{"compound": "rhombohedral TlBiSe₂", "space_group": "R-3m, No. 166", "system": "point defect Mg_Bi, sublattice concentration 1/7", "method": "GGA-PBEsol", "calculated maximum bandgap in the neighbourhood of the Fermi energy [eV]": 0.286, "calculated HOMO-LUMO gap [eV]": 0.000}
{"compound": "BaSr2Ti3O9", "space_group": "P-3m1", "method": "PBE0", "calculated maximum bandgap in the neighbourhood of the Fermi energy [eV]": 3.898, "calculated HOMO-LUMO gap [eV]": 3.898}
{"compound": "rhombohedral GaAlPAs", "space_group": "R3m, No. 160", "system": "point defect Pᵢ (q = 0), 28-atom simulation cell", "method": "DFT-LDA", "remark": "doubtful: the moment doesn't fit the electron count, so bands are partly filled on this k-mesh", "calculated maximum bandgap in the neighbourhood of the Fermi energy [eV]": 0.481, "calculated HOMO-LUMO gap [eV]": 0.000}
{"compound": "trigonal HfSnS₄", "space_group": "P-3m1, No. 164", "method": "r²SCAN+D3(BJ)", "calculated maximum bandgap in the neighbourhood of the Fermi energy [eV]": 1.391, "calculated HOMO-LUMO gap [eV]": 1.391}
{"compound": "monoclinic Mg₂SSe", "space_group": "C2/m, No. 12", "system": "point defect P_S, -2.4% biaxial strain in the (11-20) plane (cubic {110}), 1 in 9 substituted", "method": "DFT-LDA", "remark": "doubtful: the moment doesn't fit the electron count, so bands are partly filled on this k-mesh", "calculated maximum bandgap in the neighbourhood of the Fermi energy [eV]": 1.592, "calculated HOMO-LUMO gap [eV]": 0.000}
{"compound": "4H-SnS2", "space_group": "P63mc", "lab value": "band gap 2.22 eV (4-layer polytype, optical absorption)", "method": "DFT-LDA", "calculated maximum bandgap in the neighbourhood of the Fermi energy [eV]": 0.873, "calculated HOMO-LUMO gap [eV]": 0.873}
{"compound": "monoclinic GeSi₂N₄", "space_group": "Pm, No. 6", "system": "point defect Sb_Ge (site 1 of 2), sublattice concentration 1/4", "method": "GGA-PBEsol", "calculated maximum bandgap in the neighbourhood of the Fermi energy [eV]": 1.637, "calculated HOMO-LUMO gap [eV]": 0.189}
{"compound": "orthorhombic TiSn₃O₈", "space_group": "C222, No. 21", "method": "r²SCANh", "calculated maximum bandgap in the neighbourhood of the Fermi energy [eV]": 3.867, "calculated HOMO-LUMO gap [eV]": 3.867}